Calculated properties

We ran GGA-PBEsol on titanium vanadium niobium oxide (TiV₂NbO₈) (Cmm2) (+1.12% shear strain between [001] and [100]) and found that its density of states within about 0.4 eV of the Fermi level is 0.384 states/eV per atom, its spin polarisation near the Fermi level is 82.68 %, its largest spin moment on one atom is 1.374 μB, its energy relative to the unstrained cell is 0.447 meV/atom and its shear stress is 1.214 GPa. Experiment gives unstrained TiBaO3 (P4mm) a density of 6.1 g/cm³ (filler, printed as specific gravity). Experiment gives unstrained TiBaO3 (R3m) a = 5.655, c = 6.955 Å (diffraction). We ran GGA-PBE on rhombohedral TiBaO₃ (R3m) (-2.4% biaxial strain in the (0001) plane) and found that its lattice constant a is 5.588 Å, its lattice constant c is 7.117 Å, its density is 6.036 g/cm³, its mean distance to the nearest neighbour is 2.063 Å, its shortest distance from Ba to its first shell of neighbours is 2.786 Å and its longest distance from Ba to its first shell of neighbours is 2.954 Å. We ran GGA-PBEsol on Ge₃Si₃N₈ (P31c) (+3% biaxial strain in the (0001) plane, other dimensions held) and found that its calculated smallest direct gap is 2.845 eV. When zirconium titanium niobium nitride (ZrTi₃Nb₂N₆) (P4/mmm) is calculated with AM05, the density of states within about 0.4 eV of the Fermi level is 0.440 states/eV per atom. We ran LAK on intermetallic YPtGa₃ (I4̄m2) and found that its density of states within about 0.2 eV of the Fermi level is 0.390 states/eV per atom. When unstrained HgTe (F-43m) is measured, the band gap is 0 eV (a semimetal, at an unstated temperature). We ran PBEsol0 on wurtzite HgTe (on the lattice of CdTe) (remark: doubtful: the k-mesh, or the interpolation on it, may be too coarse) and found that its calculated band gap is 0.6 eV. When Sc₃B₅N₈ (P3m1) is calculated with r2SCAN+D3(BJ), the energy of formation is -0.5 eV/atom. When La3V3Tl2C2 (P-4m2) is calculated with GGA-PBE (remark: doubtful), the largest spin moment on one atom is 2.187 μB. When In6AlN2As5 (Cm) is calculated with PET-OMat-S (machine-learned potential) (remark: without LO-TO splitting), the top optical phonon is 470 cm-1. When lithium tantalum niobium oxide (Li₂TaNbO₆) (R3) (-0.75% biaxial strain in the (11-20) plane) is calculated with GGA-PBEsol, the volume is 10 Å³/atom. When barium zirconium titanium oxide (Ba₂ZrTiO₆) (P4/mmm) (+1.5% uniaxial strain along [110]) is calculated with PBE0, the calculated smallest direct gap is 4.100 eV. When Mn₂SbCd (P6̄m2) is calculated with GGA-PBEsol, the density of states within about 0.2 eV of the Fermi level is 0.891 states/eV per atom, the mean Fermi velocity is 3.145 10⁵ m/s, the spin polarisation near the Fermi level is -41.52 % and the largest spin moment on one atom is 3.513 μB.